Crystal & Space group & Method & Conduction-band effective mass [m_0] & experiment \\
\hline
AgPbScF6 & P-31c & r2SCAN & 0.81 & - \\
C$_{32}$H$_{18}$F$_{4}$ & P$\bar{1}$ & r²SCAN+rVV10 & 7.90 & - \\
C$_{8}$H$_{20}$Cl$_{4}$CuN$_{2}$O$_{4}$ & P2$_{1}$/c & r²SCAN+rVV10 & 4.10 & - \\
RaCeCuS$_{3}$ & Cmcm & r²SCAN+rVV10 & 0.64 & - \\
TlAtCl$_{4}$ & Fddd & r²SCAN+rVV10 & 0.94 & - \\
Fe(SeO$_{4}$)Cl & P4/nmm & r²SCAN+U & 12.00 & - \\
Ba3Mn2PtO9 & R-3m & r²SCAN+U & 3.00 & - \\
MgZr(PO$_{4}$)$_{2}$·4H$_{2}$O & P$\bar{1}$ & r2SCAN & 2.20 & - \\
MnSnI$_{4}$ & C2/m & r²SCAN+U+rVV10 & 0.52 & - \\
MoBr2Cl3 & P-1 & r²SCAN+U+rVV10 & 2.50 & - \\
TmMnO$_{3}$ & P6$_{3}$cm & r²SCAN+U & 1.10 & - \\
NiFe$_{2}$I$_{6}$Br$_{2}$ & P$\bar{3}$ & r²SCAN+U+rVV10 & 4.50 & - \\
Hg$_{3}$MnS$_{2}$F$_{6}$ & P$\bar{3}$m1 & r²SCAN+U+rVV10 & 0.73 & - \\
PbMgCdO$_{4}$ & Imma & r2SCAN & 0.24 & - \\
SrCaF$_{4}$ & P4/mmm & r2SCAN & 0.60 & - \\
FeGaTeO$_{6}$ & P$\bar{3}$1c & r²SCAN+U & 6.70 & - \\
TlSr2TaO6 & P21/c & r2SCAN & 0.47 & - \\
Ba$_{3}$Sc$_{2}$O$_{5}$S & P4/mmm & r2SCAN & 0.65 & - \\
Cs$_{3}$YSb$_{2}$ & Ibam & r²SCAN+rVV10 & 0.56 & - \\
Rb2Li2HfO4 & C2/m & r2SCAN & 0.82 & - \\
Mg$_{3}$CrH$_{8}$ & P2$_{1}$2$_{1}$2$_{1}$ & r2SCAN & 3.30 & - \\
MgZnNi$_{4}$O$_{8}$ & C2/m & r²SCAN+U & 0.89 & - \\
KIn$_{2}$Br$_{3}$ & I4/mmm & r²SCAN+rVV10 & 0.35 & - \\
SrPdNpO$_{6}$ & P$\bar{3}$1c & r2SCAN & 6.30 & - \\
RbCuSb$_{2}$Se$_{4}$·H$_{2}$O & Pnma & r2SCAN & 0.23 & - \\
BiTeCl & P6$_{3}$mc & r²SCAN+rVV10 & 0.23 & BiTeCl (P63mc): electron mass 0.191 m_e (doped, in the basal plane, Shubnikov-de Haas oscillations) \\
PuCoSb & F$\bar{4}$3m & r2SCAN & 10.00 & - \\
RbP$_{3}$O$_{8}$ & P$\bar{3}$ & r2SCAN & 0.62 & - \\
BaPrSn$_{2}$S$_{6}$ & Pmc2$_{1}$ & r2SCAN & 0.32 & - \\
low-temperature orthorhombic La$_{2}$CuO$_{4}$ & - & r2SCAN & 1.70 & - \\
Li$_{6}$OsN$_{4}$ & P4$_{2}$/nmc & r2SCAN & 3.90 & - \\
Tl3Ce3US8 & R-3m & r²SCAN+rVV10 & 6.70 & - \\